First-principles data

Zn2AgPt2Gd (Imm2), +2.4% biaxial strain in the (001) plane | DFT-PBE | DOS within ~0.2 eV of EF: 0.409 states/eV per atom | spin polarization near EF: -13.15 % | maximum spin magnetic moment on a single atom: 6.801 μB | E_strain: 10.23 meV per atom | avg. in-plane stress (+ = tension): 3.863 GPa
AlScLa2O6 (P4/mmm) | DFT (r2SCAN) (remark: doubtful: two programs disagree under PBEsol) | minimum optical phonon frequency ω_min at the Γ point (imaginary modes negative): -90.13 cm-1
AlScYN3 (P3m1) | PET-OMAD-S+D3(BJ) (machine-learned potential) | polycrystalline shear modulus in the Voigt-Reuss-Hill approximation: 130.4 GPa | Hill Young's modulus EH: 322.0 GPa | elastic stiffness constant C11: 378.5 GPa | elastic stiffness constant C12: 127.0 GPa | elastic stiffness constant C13: 95.40 GPa | elastic stiffness constant C33: 429.1 GPa
LiTaO3 (Pm-3m) | DFT (r2SCAN) | V/N: 12 Å³ per atom; vs measured: LiTaO3 (R3c): volume 10.56 Å³/atom (diffraction)